First-principles data

B1 magnesium monosulfide, under an applied pressure of 10 GPa; r2SCAN+D3(BJ)-ATM; static permittivity 10.5; vs expt.: MgS (rock salt, Fm-3m) at ambient pressure: static permittivity = 11
AlCu [P-6m2]; EAM (force field) (remark: doubtful: it relaxed to a cell whose proportions differ from the given one's by over 8%); volume 14.3 Å³/atom; vs expt.: AlCu (C2/m): volume = 14.03 Å³/atom (diffraction)
TiNbCrN3 [Imm2]; PBE; volume 9.8 Å³/atom
orthorhombic NbBiPb2O6 [Pmm2, No. 25]; SevenNet-0 (machine-learned potential); volume 17.7 Å³/atom
orthorhombic TaTi2HfO8 [Pmmm, No. 47]; revTPSS (remark: doubtful: it includes the strain energy of another functional's geometry); energy of formation -2.99 eV/atom
tetragonal ordered Hf0.25Ti0.75O2 [P-4m2, No. 115]; SCAN; theoretical band gap 2.48 eV
tetragonal WTiO5 [I4mm, No. 107], in the ZrWO5 lattice; PBEsol; mean distance to the nearest neighbour 1.902 Å; mean distance from the Ti site to its 5 nearest neighbours 1.977 Å
trigonal Mo2WN3 [P-3m1, No. 164]; PBEsol; lattice constant a 2.830 Å; lattice constant c 17.05 Å; density 11.73 g/cm³; mean distance to the nearest neighbour 2.160 Å; shortest distance from N to its first shell of neighbours 2.154 Å; longest distance from N to its first shell of neighbours 2.178 Å